Calculated properties

The (111) surface plane of CsCl-type PdLu was studied in r2SCAN+rVV10, where its workfunction equals 3.4 eV.
Within HSE06, WLaCaLiO6 (#4) is found to have a computed VBM–CBM gap of 4.9 eV.
Within PBEsol, La2ThAlC (P4/mmm) is found to have a mass density of 6.94 g cm⁻³, an energy above the convex hull of competing phases of 109 meV/atom and a density of states at the Fermi energy of 0.69 per eV per atom.
Within an optimally tuned hybrid (PBE-based), TiGa5Sc3ZnO15 (#12) is found to have a tuned short-range Fock exchange fraction α of 29.7 % and a WF spread Ω for the orbital used to tune the hybrid of 0.94 Å².
t-lanthanum vanadate was studied in r2SCAN, where its mean atomic volume equals 15 Å3/atom. In experiments on LaVO4 (P21/c), the volume is 13.91 Å³/atom (diffraction).
Within r2SCAN, Y3Ni8Ge8 (P4/mmm) is found to have a compression modulus of 133 GPa.
Within r2SCAN, Ag9Mg5 (#123) is found to have a magnetization M of 0.0 μB/atom.
The (11-20) surface of IrPd11Au4Sn10Sb6 (P-3m1) was studied in LDA, where its surface energy equals 1.1 J/m2.
The (121) surface plane of RhLuO3 perovskite was studied in r2SCAN, where its valence band maximum below the vacuum level equals 5.2 eV.
Within r2SCAN, Ni5Pt3O12 (R3c) is found to have a compression modulus of 222 GPa.
Hf3Pb2C2 (C2/m) was studied in r2SCAN, where its computed VBM–CBM gap equals 0.0 eV.
Ba2VN3 (Cmce) was studied in the study of doping limits (r2SCAN, against HSE06's band edges), where its lowest Fermi level attainable by p-type doping, referenced to the VBM equals 0.39 eV, its CBM energy minus n-type Fermi-level pinning energy equals -0.63 eV and its max(n-type doping limit below CBM, p-type doping limit above VBM) equals 0.39 eV.
Within r2SCAN, the (110) surface plane of cesium tantalate (#57) is found to have a surface energy of 0.2 J/m2.
IrSc2O6 (#136) was studied in r2SCAN, where its formation energy from the elements equals -2.4 eV per atom.
Within r2SCAN+U, CrVO3 (R-3) is found to have a shear elastic modulus of 109 GPa and an elastic modulus of 281 GPa.
Within r2SCAN, Ni15MgLa47O (#8) is found to have a mean atomic volume of 30 Å3/atom.
Within PBEsol, GaPtMgLi (#164) is found to have a magnetization M of 0.0 μB/atom.
Within r2SCAN+rVV10, the (001) surface plane of Al2Ag2SeS3 (#5) (remark: from the mean of two faces 0.4 eV apart) is found to have an electron affinity (semilocal DFT) of 3.89 eV and a semilocal IP of 6.19 eV.
Within r2SCAN+rVV10, the (011) surface plane of Al3InMg2Te4Se4 (#3) (remark: may be polar) is found to have a surface energy of 0.6 J/m2.
ZnNi2Fe (#139) was studied in r2SCAN, where its magnetization M equals 1.0 μB/atom.
Mo3Zn2O8 (#186) (spin polarisation off) was studied in HSE06, where its computed VBM–CBM gap equals 3.0 eV. When Mo3Zn2O8 (polar hexagonal A2Mo3O8 (kamiokite type), P63mc) is measured, the band gap is 1.75 eV (single crystal, optical transmittance).
Within r2SCAN, the (0001) surface plane of Zr2LaCN2 (#164) is found to have a surface energy of 1.6 J/m2.
Within the study of adsorption in HSE06+D4 (starting from r2SCAN's structures), the (11-22) surface plane of Mo6Hf3C8 (#162) is found to have a H adsorption energy (HSE06+D4) of -0.57 eV, a N adsorption energy (HSE06+D4) of -0.65 eV and an E_ads(H) − E_ads(N) (HSE06+D4) of 0.08 eV.
The (10-17) surface of LiNdSe2 (R-3m) was studied in r2SCAN+rVV10, where its surface energy equals 0.5 J/m2.